DFT results

Mo4Mn5CrFe2 (C2/m) | DFT-LDA | density of electronic states g(E) within roughly 0.4 eV on either side of the Fermi level 1.207 states/eV per atom
Pd6ScTi (#123) | PET-OMat-S (machine-learned potential) | elastic stiffness constant C44 95.99 GPa | VRH Poisson's ratio 0.300 | speed of sound (longitudinal, polycrystalline) 5.096 km s⁻¹ | speed of sound (shear waves, polycrystal) 2.721 km s⁻¹ | Debye temperature from elastic constants 362.4 K
AgCuFe2Pd6 (#8) | r2SCAN meta-GGA | density of electronic states g(E) within roughly 0.2 eV on either side of the Fermi level 0.562 states/eV per atom | spin polarization P close to the Fermi level -47.69 % | largest local magnetic moment (spin contribution) 3.290 Bohr magnetons
Co4FeMn3 (#47) | GGA-PBEsol | density of electronic states g(E) within roughly 0.2 eV on either side of the Fermi level 0.814 states/eV per atom | spin polarization P close to the Fermi level 71.13 % | largest local magnetic moment (spin contribution) 2.787 Bohr magnetons
rock-salt SeSn (#225), ε_biax = +0.75% in the (111) plane | r2SCAN meta-GGA | energy relative to the unstrained structure 0.583 meV per atom | mean in-plane stress σ_∥ (positive = tensile) 0.581 GPa
C6H4N2Se (#14), under an applied pressure of 3 GPa | HSE06+D3(BJ) | mean atomic volume 10.2 Å^3/atom; vs experimental value: C6H4N2Se (P21/c) at ambient pressure: volume = 12.63 Å³/atom (291 K, diffraction)
ZrTi2Nb6 (C2/m) | HSE06 hybrid DFT | formation energy 0.07 eV/atom
ordered VTa0.5Nb0.5O4 (#35), FM state | GGA-PBEsol | density of electronic states g(E) within roughly 0.4 eV on either side of the Fermi level 0.364 states/eV per atom | spin polarization P close to the Fermi level 85.38 % | largest local magnetic moment (spin contribution) 1.671 Bohr magnetons